Simulation summary

In experiments on CsNaS (P4/nmm), a = 4.821, c = 7.856 Å (diffraction). DFT-PBE predicts that CsNaS (P4/nmm) has a density ρ of 3.345 g/cc, an average distance from each atom to its closest neighbor of 3.124 angstrom, an a-axis lattice constant of 4.838 angstrom, a unit-cell parameter c of 7.973 angstrom and an average distance from the S site to its 4 nearest neighbors of 2.866 angstrom. DFT-PBEsol predicts that ordered InSb0.875As0.125 (Fmm2, #42) has a density ρ of 5.670 g/cc, an average distance from each atom to its closest neighbor of 2.766 angstrom, an a-axis lattice constant of 9.148 angstrom, a b-axis lattice constant of 18.29 angstrom, a unit-cell parameter c of 12.92 angstrom and an average distance from the Sb site to its 4 nearest neighbors of 2.820 angstrom. DFT-PBEsol predicts that Sc2FeAlO6 (R3, #146) has a density ρ of 4.313 g/cc, an average distance from each atom to its closest neighbor of 1.937 angstrom, an a-axis lattice constant of 5.132 angstrom, a unit-cell parameter c of 13.61 angstrom and an average distance from the Sc site to its 6 nearest neighbors of 2.115 angstrom. DFT (r2SCAN) gives Ba2SnZrO6 (P4/mmm, #123) a density ρ of 6.640 g/cc, an average distance from each atom to its closest neighbor of 2.246 angstrom, an a-axis lattice constant of 4.182 angstrom, a unit-cell parameter c of 8.301 angstrom and an average distance from the Zr site to its 4 nearest neighbors of 2.091 angstrom. rev-vdW-DF2 gives CaSnCdO3 (P4mm) a density ρ of 5.405 g/cc, an average distance from each atom to its closest neighbor of 2.244 angstrom, an a-axis lattice constant of 4.117 angstrom, a unit-cell parameter c of 11.57 angstrom and an average distance from the Cd site to its 4 nearest neighbors of 2.219 angstrom. DFT (r2SCAN) gives WMoTiSi3 (Amm2, #38) a density ρ of 7.997 g/cc, an average distance from each atom to its closest neighbor of 2.624 angstrom, an a-axis lattice constant of 4.556 angstrom, a b-axis lattice constant of 4.591 angstrom, a unit-cell parameter c of 8.179 angstrom and an average distance from the Ti site to its 10 nearest neighbors of 2.680 angstrom. DFT-PBEsol predicts that TaNb3Se8 (P2/m) has a density ρ of 7.107 g/cc, an average distance from each atom to its closest neighbor of 2.547 angstrom, an a-axis lattice constant of 5.749 angstrom, a b-axis lattice constant of 3.398 angstrom, a unit-cell parameter c of 13.05 angstrom and an interaxial angle β in the conventional cell of 90.02 °. DFT-PBEsol predicts that ordered Hf0.25Zr0.75C (Pm-3m, #221) (-1.2% biaxial strain in the (110) plane) has a density ρ of 8.389 g/cc, an average distance from each atom to its closest neighbor of 2.299 angstrom, a d_min(C–first shell) of 2.299 angstrom, a maximum first-shell bond length around carbon of 2.321 angstrom and a perpendicular strain ε_⊥ along the (110) normal of 0.656 %. DFT-PBE predicts that ordered Sn0.25Si0.75 (R3, #146) has a density ρ of 3.542 g/cc, an average distance from each atom to its closest neighbor of 2.430 angstrom, an a-axis lattice constant of 7.020 angstrom, a unit-cell parameter c of 20.06 angstrom and an average distance from the Sn site to its 4 nearest neighbors of 2.632 angstrom. DFT-PBEsol gives CaTi2SnO6 (P4/mmm, #123) a density ρ of 5.019 g/cc, an average distance from each atom to its closest neighbor of 2.085 angstrom, an a-axis lattice constant of 3.868 angstrom, a unit-cell parameter c of 7.751 angstrom and an average distance from the Ca site to its 12 nearest neighbors of 2.703 angstrom. PBE+D3(BJ) predicts that MgSnO2I2 (Pmm2, #25) has a density ρ of 5.352 g/cc, an average distance from each atom to its closest neighbor of 2.348 angstrom, an a-axis lattice constant of 3.708 angstrom, a b-axis lattice constant of 3.982 angstrom, a unit-cell parameter c of 9.009 angstrom and an average distance from the Sn site to its 4 nearest neighbors of 2.125 angstrom. DFT (r2SCAN) gives Cd3Ga8 (Immm) a density ρ of 6.624 g/cc, an average distance from each atom to its closest neighbor of 2.671 angstrom, an a-axis lattice constant of 4.016 angstrom, a b-axis lattice constant of 4.221 angstrom, a unit-cell parameter c of 26.47 angstrom and an average distance from the Cd site to its first coordination shell of 3.261 angstrom. Experimentally, unstrained PbTe (altaite, Fm-3m) has a density of 8.15 g/cm³ (natural mineral). DFT-PBE predicts that rock-salt lead telluride (-1% biaxial strain in the (110) plane) has a density ρ of 7.973 g/cc, an average distance from each atom to its closest neighbor of 3.249 angstrom, a d_min(Te–first shell) of 3.249 angstrom, a maximum first-shell bond length around tellurium of 3.276 angstrom and a perpendicular strain ε_⊥ along the (110) normal of 0.681 %. DFT-PBE predicts that ordered In0.5Ga0.5Se0.5Te0.5 (Amm2, #38) has a density ρ of 5.603 g/cc, an average distance from each atom to its closest neighbor of 2.713 angstrom, an a-axis lattice constant of 6.589 angstrom, a b-axis lattice constant of 11.87 angstrom and a unit-cell parameter c of 11.86 angstrom. DFT-PBEsol gives PbGe2SiO8 (P3m1) a density ρ of 3.135 g/cc, an average distance from each atom to its closest neighbor of 1.700 angstrom, an a-axis lattice constant of 5.708 angstrom, a unit-cell parameter c of 9.544 angstrom and an average distance from the Pb site to its 4 nearest neighbors of 1.989 angstrom. DFT-PBE gives AgYS2 (R-3m, #166) a density ρ of 5.023 g/cc, an average distance from each atom to its closest neighbor of 2.770 angstrom, an a-axis lattice constant of 4.021 angstrom, a unit-cell parameter c of 18.48 angstrom and an average distance from the Ag site to its 6 nearest neighbors of 2.819 angstrom. DFT-PBE predicts that HfNbN2 (Pmmn, #59) has a density ρ of 11.06 g/cc and an average distance from each atom to its closest neighbor of 2.235 angstrom. DFT-PBEsol gives PtCd2 (Fm-3m, #225) (remark: doubtful) a density ρ of 10.94 g/cc. DFT-PBEsol predicts that NbTaC (R3m) has a density ρ of 11.47 g/cc, an average distance from each atom to its closest neighbor of 2.166 angstrom, an a-axis lattice constant of 3.109 angstrom, a unit-cell parameter c of 14.83 angstrom and an average distance from the Nb site to its 3 nearest neighbors of 2.166 angstrom. When NbMn2 (P63/mmc) is measured, a = 4.87, c = 7.96 Å (MgZn2 type (C14)). DFT-PBEsol predicts that NbMn2 (P6_3/mmc, #194) has a density ρ of 8.846 g/cc, an average distance from each atom to its closest neighbor of 2.479 angstrom, an a-axis lattice constant of 4.751 angstrom, a unit-cell parameter c of 7.789 angstrom and an average distance from the Nb site to its 16 nearest neighbors of 2.817 angstrom. DFT-PBEsol gives V3Co3SnGeSi2 (Pm, #6) a density ρ of 6.929 g/cc, an average distance from each atom to its closest neighbor of 2.326 angstrom, an a-axis lattice constant of 5.396 angstrom, a b-axis lattice constant of 3.823 angstrom, a unit-cell parameter c of 6.723 angstrom and an interaxial angle β in the conventional cell of 94.23 °. DFT-PBE gives Ag9InGeBi (P3m1) a density ρ of 9.743 g/cc, an average distance from each atom to its closest neighbor of 2.945 angstrom, an a-axis lattice constant of 6.050 angstrom, a unit-cell parameter c of 7.351 angstrom and an average distance from the Ge site to its 12 nearest neighbors of 2.981 angstrom. DFT-PBEsol gives ordered Ti0.5Hf0.5Ge (P-6m2, #187) a density ρ of 8.982 g/cc, an average distance from each atom to its closest neighbor of 2.739 angstrom, an a-axis lattice constant of 3.035 angstrom, a unit-cell parameter c of 8.612 angstrom and an average distance from the Hf site to its 12 nearest neighbors of 2.943 angstrom. Experiment gives HfSiO4 (hafnon, zircon type, I41/amd) a density of 7 g/cm³. DFT-PBEsol predicts that hafnium silicate (P-3m1, #164) has a density ρ of 3.355 g/cc, an average distance from each atom to its closest neighbor of 1.740 angstrom, an a-axis lattice constant of 5.521 angstrom, a unit-cell parameter c of 10.14 angstrom and an average distance from the Hf site to its 4 nearest neighbors of 1.906 angstrom.